First-principles data

| compound | symmetry | case | experimental value | method | result |
|---|---|---|---|---|---|
| 3R-NbSe2 | R3m, #160 | - | volume 21.62 Å³/atom (diffraction) | r²SCAN+rVV10 | atomic volume 22.5 Å3/atom |
| ordered Hf0.25Zr0.75O2 | P-1, #2 | - | - | r²SCAN | formation energy from the elements -3.77 eV per atom |
| Sr2BeSb2 | P42/mcm, #132 | - | - | r²SCANh | atomic volume 30.1 Å3/atom |
| Na6Ti14N21 | P-3, #147 | - | - | r²SCAN | bulk modulus B 155 GPa |
| K2Na2BaSrO4 | P-3m1, #164 | - | - | HSE06 | theoretical minimum vertical gap between the valence and conduction bands 2.85 eV; theoretical band gap with SOC 2.78 eV |
| BaNiC2 | P4/mmm, #123 | spin polarization neglected | - | r²SCAN | ρ 4.31 g/cm3; cohesive energy E_c 5.60 eV per atom; total density of states (TDOS) at E_F 0.131 per eV per atom |
| Ir3PtSn4 | P63/mmc | - | - | r²SCAN | formation energy from the elements -0.35 eV per atom |
| Sr2MnFe3As4 | P42/mcm, #132 | - | - | r²SCAN | formation energy from the elements -0.68 eV per atom |